At the SevenNet-l3i5 (machine-learned potential) level, a neutral As vacancy in trigonal In3P2As in P3m1 (24-atom cell, from the pure elements) shows a formation energy of 2.20 eV.
At the PBE+D3(BJ) level, monoclinic GaTe in C2/m shows a mean interlayer distance of 7.301 Å.
According to PET-OMat-S+D3(BJ) (machine-learned potential), rhombohedral ordered AlP0.6As0.4 in R3m has a lowest zone-center optical phonon frequency (negative if imaginary) of 55.51 cm⁻¹.
At the LDA level, the (11-20) surface of TiAlO3 in R3c (7.4 Å film) shows a mean distance to the closest neighbouring atom of 1.846 Å, a distance between the top and bottom atomic planes of the slab of 6.617 Å and a shortest nearest-neighbor distance of 1.772 Å.
At the LDA level, hexagonal ordered Hf0.5Ti0.5N in P-6m2 shows a volume per atom of 10.1 Å^3/atom.
At the LDA level, rhombohedral NaScSTe in R3m (remark: doubtful; without LO-TO splitting) shows an ω_max(Γ) of 303 cm⁻¹.
According to WC, the (110) surface plane of cubic Ti in Fm-3m (18.6 Å film) has an electronic DOS in a window of about ±0.2 eV centered on the Fermi energy of 1.640 states/eV per atom.
At the PBE level, antiperovskite Sc3InN in Pm-3m shows a bulk modulus B of 106 GPa.
According to MACE-MPA-0 (machine-learned potential), a substitutional B impurity at the O site (4-fold site) in tetragonal KNb4O5F in P4/mmm (1 in 15) has an energy of substitution of 5.84 eV.
According to HSE06@PBE, the (11-20) surface plane of rhombohedral RbYS2 in R-3m (8.2 Å film) has an ionization potential of 5.19 eV.
According to PBEsol, monoclinic SnSiGe2O8 in C2 has an average electron effective mass of 0.53 mₑ.
At the PBE0@PBE level, the (100) surface plane of tetragonal HfO2 (7.1 Å film) shows a computed smallest direct gap of 6.239 eV. As measured, bulk HfO2 (monoclinic, P21/c) has a smallest direct gap of 5.61 eV (powder, 300 K, diffuse reflectance).